| formula | space group | case | theory | volume per atom [A^3/atom] | experiment |
|---|---|---|---|---|---|
| AgCu5 | P-62m | - | BEEF-vdW | 13.4 | - |
| cubic IrCoZnGa | F-43m | - | HSE03 | 12.7 | - |
| tetragonal Zn2STe | P-4m2 | uniaxially strained by +0.8% along [001] | DFT-PBEsol | 23.4 | - |
| trigonal CrTiSiC3 | P3m1 | - | DFT-HSE06 | 11.5 | - |
| orthorhombic CsKAuBi | Ama2 | - | DFT-r2SCAN | 40.6 | - |
| Mg2GeO4 | Fd-3m | - | rigid-ion Morse (force field) | 10.4 | volume = 10.01 Å³/atom (diffraction) |
| cubic MgMo2S4 | Fd-3m | - | DFT-PBEsol | 18.5 | - |
| TaGe2 | Fddd | - | MS2 | 15.8 | TaGe2 (P6222): volume = 15.79 Å³/atom (diffraction) |